Calculated properties

Compound	Space group	Case	Theory	Remark	Volume [Å³/atom]	measured
monoclinic Al7Cu	C2/m	at a pressure of 6 GPa	MACE-MPA-0 (machine-learned potential)	-	14.8	-
monoclinic ZnCdMgO3	Cm	Cm ordering, 50% unlike pairs	DFT-PBEsol	-	13.3	-
Ti4Ir5Ni	P4/mmm	-	DFT-PBE	-	14.7	-
hexagonal WO2	P6_3/mmc	-	rev-vdW-DF2	-	11.4	WO2 (P21/c): volume = 11.09 Å³/atom (diffraction)
NbTiMoN3	Amm2	-1.6% biaxial strain in the (001) plane	DFT (r2SCAN)	-	10.0	-
orthorhombic Ni3Pt3Fe2	Cmmm	+1.5% [010] uniaxial strain	DFT-PBE	-	13.2	-
ZnWO4	P2/c	+0.5% biaxial strain in the (001) plane	MACE-MPA-0 (machine-learned potential)	-	11.7	unstrained ZnWO4 (P2/c): volume = 11.07 Å³/atom (293 K, diffraction)
AgCd2CCl	Pmm2	Pmm2 order	r2SCAN+D3(BJ)-ATM	-	18.2	-
cubic AlMg	Pm-3m	-	MEAM (force field)	-	19.9	-
willemite-II Si3N4	I-43d	-	MACE-MPA-0 (machine-learned potential)	-	9.8	Si3N4 (P63/m): volume = 10.39 Å³/atom (200 K, diffraction)
cubic Hg3La	Pm-3m	-	DFT (r2SCAN)	-	26.8	-
rock-salt YSe	-	under biaxial strain of -2% in the (001) plane	DFT-PBE	-	23.2	unstrained YSe (Fm-3m): volume = 23.76 Å³/atom (diffraction)
trigonal Ag2ClBr	P3m1	-	GFN1-xTB (tight binding)	-	29.6	-
rhombohedral GaScO3	R3c	at a pressure of 2.5 GPa	DFT-PBEsol	-	10.6	-
monoclinic In3PAsSb	Cm	-	PET-OMat-S (machine-learned potential)	-	30.7	-
monoclinic Ni3IrGeSi3	Pm	-	DFT (LDA)	-	12.6	-
tetragonal GeSi9	I-4m2	+0.8% [100] uniaxial strain	SevenNet-l3i5 (machine-learned potential)	-	20.8	-
In2PSb	Pmm2	-	DFT-PBE	-	31.2	-
trigonal Mn2Ag2B2O7	P-31c	-	PBE+U	-	13.3	-
AlBP2	P3m1	-	PET-MAD-S 1.6 (machine-learned potential)	-	15.9	-
orthorhombic NiCoGeSi	Pmn2_1	-	DFT-PBE	-	12.7	-
trigonal Al3Tl3P3SbAs2	P31m	-	DFT-PBEsol	-	25.8	-
CdI2-type MnI2	-	at a pressure of 4 GPa	rev-vdW-DF2	not the ground state	28.8	-
TaNb2P3	P3m1	-	PET-MAD-S 1.6 (machine-learned potential)	-	19.6	-
hexagonal ScLuY2O6	P-6m2	-	SevenNet-l3i5 (machine-learned potential)	-	14.4	-
orthorhombic MoTiS5	Pmn2_1	-	DFT-PBEsol	doubtful: the cell's symmetry or starting geometry may have kept it from a lower structure	22.9	-
orthorhombic AlInSc2N4	Cmmm	-	DFT-PBE	-	11.2	-
monoclinic TaNSe	P2_1/c	-0.8% [010] uniaxial strain	PET-MAD-S 1.6 (machine-learned potential)	-	14.7	-
orthorhombic AlInPSb	Pmm2	+2.4% [001] uniaxial strain	DFT-PBEsol	-	27.2	-
tetragonal AgBS2	I-42d	-	PET-OMat-S+D3(BJ) (machine-learned potential)	-	15.7	-
rock-salt ZrC	Fm-3m	-	DFT (r2SCAN)	-	13.1	volume = 12.98 Å³/atom (298 K, diffraction)
monoclinic PbGeO2	Cm	at a pressure of 2 GPa	rev-vdW-DF2	-	16.5	-